Simulation summary

Task: estimate the r2SCAN+D3(BJ) result for SeTeW (P3̄m1).
Answer: lattice constant a 3.414 Å, lattice constant c 27.23 Å, density 9.434 g/cm³, mean distance to the nearest neighbour 2.601 Å and mean spacing of the layers 6.806 Å

Task: estimate the PBE result for the point defect Ga_Si in zincblende Si₀.₅Ge₀.₅ (F4̄3m) (12.5% Ga-doped).
Answer: lattice constant a 5.633 Å, mean distance from the doped site to its 4 nearest neighbours 2.453 Å and change in volume per atom 1.109 %

Q: What does PBE+D3(BJ) give for the point defect N_S (site 1 of 3) in HfSSe (Cm) (16.7% N-doped)?
A: The lattice constant a is 13.15 Å, the lattice constant b is 3.618 Å, the lattice constant c is 8.777 Å, the mean distance from the doped site to its 3 nearest neighbours is 2.045 Å and the change in volume per atom is -2.901 %.

Task: estimate the PBE+D3(BJ) result for Bi₅SbTe₉ (Cm).
Answer: lattice constant a 7.564 Å, lattice constant b 13.10 Å and lattice constant c 10.40 Å

Q: What does LDA give for AgAl₄Ni₂Ru (P4/mmm)?
A: The lattice constant a is 4.147 Å and the lattice constant c is 5.949 Å.

Task: estimate the PBE+D3(BJ) result for Ga₃SeTe₂ (Cm).
Answer: lattice constant a 16.87 Å, lattice constant b 4.009 Å, lattice constant c 10.24 Å, density 5.362 g/cm³, mean distance to the nearest neighbour 2.525 Å and β of the conventional cell 103.6 °

Q: What does r2SCAN give for the point defect Si_Ge in MnP-type palladium monogermanide (6.25% Si-doped)?
A: The lattice constant a is 5.779 Å, the lattice constant b is 3.536 Å, the lattice constant c is 6.286 Å, the mean distance from the doped site to its 8 nearest neighbours is 2.615 Å and the change in volume per atom is -0.520 %.

Q: What does PBEsol give for the point defect Zn_In (next to 2 As and 2 Sb) in AsIn₃Sb₂ (Imm2) (16.7% Zn-doped)?
A: The lattice constant a is 4.394 Å, the lattice constant b is 13.36 Å, the lattice constant c is 6.328 Å, the mean distance from the doped site to its 4 nearest neighbours is 2.557 Å and the change in volume per atom is -4.529 %.

Task: estimate the r2SCAN result for the point defect As_Si in HfS₄Si₄Zr₃ (I4mm) (12.5% As-doped).
Answer: lattice constant a 5.040 Å, lattice constant c 16.11 Å, mean distance from the doped site to its 8 nearest neighbours 2.696 Å and change in volume per atom 0.512 %

Task: estimate the PBE result for the point defect In_Mo (site 2 of 2) in molybdenum mononitride (P6₃/mmc) (1/16 substitution).
Answer: lattice constant a 2.869 Å, lattice constant c 11.57 Å, mean distance from the doped site to its 6 nearest neighbours 2.367 Å and change in volume per atom 2.005 %

In experiments on CaSi (Cmcm), a = 4.59, b = 10.795, c = 3.91 Å (diffraction, on the paper's own axes).
Task: estimate the PBEsol result for CrB-type calcium monosilicide (Cmcm).
Answer: lattice constant a 4.475 Å, lattice constant b 10.64 Å and lattice constant c 3.864 Å

Q: What does PBE give for Ba₂CaHf₃O₉ (Amm2)?
A: The lattice constant a is 4.163 Å, the lattice constant b is 5.897 Å, the lattice constant c is 17.75 Å, the density is 7.575 g/cm³, the mean distance to the nearest neighbour is 2.202 Å and the mean distance from Hf to its 6 nearest neighbours is 2.088 Å.

Q: What does PBEsol give for GeHfNi (I4̄m2) (at a (001) biaxial strain of +2%, indices referred to the ordered structure's axes)?
A: The lattice constant a is 4.171 Å and the lattice constant c is 5.703 Å.

Task: estimate the PBE result for the point defect Au_Ag in fcc metallic silver (1/27 substitution).
Answer: lattice constant a 4.145 Å, mean distance from the doped site to its 12 nearest neighbours 2.933 Å and change in volume per atom -0.033 %

Task: estimate the LDA result for the point defect B_C (site 3 of 5) in ordered Sn₀.₂Si₀.₈C (R3m) (1/20 substitution).
Answer: lattice constant a 3.160 Å, lattice constant c 39.22 Å, mean distance from the doped site to its 3 nearest neighbours 1.947 Å and change in volume per atom 0.600 %

Task: estimate the PBEsol result for Pb substituting for In in InAlAsSb (P3m1) (1 in 9).
Answer: lattice constant a 4.345 Å, lattice constant c 7.100 Å, mean distance from the doped site to its 4 nearest neighbours 2.823 Å and change in volume per atom 1.025 %

Q: What does PBE+D3(BJ) give for the point defect Sb_S (next to 3 Re) in ReS₄V (P6̄m2) (6.25% Sb-doped)?
A: The lattice constant a is 3.130 Å, the lattice constant c is 11.70 Å, the mean distance from the doped site to its 3 nearest neighbours is 2.831 Å and the change in volume per atom is 2.213 %.

Task: estimate the PBE result for the point defect Fe_Ga (next to 1 As and 3 Sb) in AlAs₂Ga₂Sb (P3m1) (1/8 substitution).
Answer: lattice constant a 4.132 Å, lattice constant c 10.33 Å, mean distance from the doped site to its 4 nearest neighbours 2.492 Å and change in volume per atom -1.541 %

In the lab, SnO2 (tetragonal, P42/mnm) shows a density of 7 g/cm³.
Q: What does r2SCAN give for SnO2 (P3221)?
A: The lattice constant a is 5.255 Å, the lattice constant c is 6.245 Å, the density is 5.027 g/cm³, the mean distance to the nearest neighbour is 1.950 Å and the shortest distance between two atoms is 1.950 Å.

Task: estimate the PBEsol result for the point defect Y_Ba in Ba₂O₆TeZn (I4/mmm) (1/6 substitution).
Answer: lattice constant a 5.766 Å, lattice constant c 8.119 Å, mean distance from the doped site to its 12 nearest neighbours 2.763 Å and change in volume per atom 0.003 %

Experiment gives ZrAgCu4 (F-43m) a = 6.96 Å (polycrystal, X-ray powder diffraction).
Task: estimate the PBEsol result for ZrAgCu4 (F-43m).
Answer: lattice constant a 6.905 Å

Task: estimate the PBE result for AsGa₃P₂ (Imm2).
Answer: lattice constant a 3.948 Å, lattice constant b 11.84 Å, lattice constant c 5.582 Å, density 4.403 g/cm³, mean distance to the nearest neighbour 2.398 Å and shortest distance between two atoms 2.385 Å

Task: estimate the PBE result for BGaSb₂ (P4̄m2).
Answer: lattice constant a 4.024 Å and lattice constant c 5.858 Å

Q: What does PBEsol give for ordered Cd₀.₇₅Zn₀.₂₅Se (P3m1)?
A: The lattice constant a is 4.207 Å and the lattice constant c is 13.86 Å.

As measured, BaS (Fm-3m) has a = 6.388 Å (NaCl type, 294 K) and a density of 4.3 g/cm³ (cubic, 293 K).
Task: estimate the PBEsol result for rocksalt barium monosulfide (Fm3̄m).
Answer: lattice constant a 6.343 Å, density 4.410 g/cm³, mean distance to the nearest neighbour 3.171 Å and shortest distance between two atoms 3.171 Å

Q: What does PBE+D3(BJ) give for the point defect Bi_Se (site 1 of 2) in Pt₂SSe₂Te (Pm) (25% Bi-doped)?
A: The lattice constant a is 4.902 Å, the lattice constant b is 3.846 Å, the lattice constant c is 6.624 Å, the mean distance from the doped site to its 3 nearest neighbours is 2.745 Å and the change in volume per atom is 3.299 %.

Q: What does PBE+D3(BJ) give for BiSb₃SeTe₅ (Cm)?
A: The lattice constant a is 7.373 Å, the lattice constant b is 4.258 Å and the lattice constant c is 19.96 Å.

In experiments on CsAlH4 (Pnma), a = 9.885, b = 6.159, c = 7.918 Å (neutron powder diffraction, on the paper's own axes).
Task: estimate the PBE result for caesium aluminium hydride (Pnma).
Answer: lattice constant a 10.02 Å, lattice constant b 6.129 Å and lattice constant c 8.004 Å

Q: What does r2SCAN give for an isolated sheet of molybdenum(IV) telluride?
A: The lattice constant a is 3.561 Å and the height between the outermost atoms is 3.582 Å.

As measured, ZnSb2O6 (P42/mnm) has a = 4.664, c = 9.263 Å (diffraction) and a density of 6.635 g/cm³ (ordoñezite).
Task: estimate the PBEsol result for ordoñezite (zinc antimonate).
Answer: lattice constant a 4.695 Å, lattice constant c 9.341 Å, density 6.532 g/cm³, mean distance to the nearest neighbour 2.004 Å and shortest distance between two atoms 1.993 Å

Q: What does rev-vdW-DF2 give for the point defect Sb_W in TaTe₄W (P6̄m2) (1/4 substitution)?
A: The lattice constant a is 3.684 Å, the lattice constant c is 13.61 Å, the mean distance from the doped site to its 6 nearest neighbours is 2.957 Å and the change in volume per atom is 1.730 %.

Experiment gives Ga4Ti5 (P63/mcm) a = 7.861, c = 5.452 Å (Ga4Ti5 type).
Task: estimate the r2SCAN result for Ga₄Ti₅ (P6₃/mcm).
Answer: lattice constant a 7.823 Å and lattice constant c 5.396 Å